C6H2N3O7Tl (P21/c): theory against experiment

### Volume
| source | value | notes |
|---|---|---|
| r2SCAN+rVV10 | 11.53 Å³/atom | calculated |
| lab | 12.70 Å³/atom | diffraction |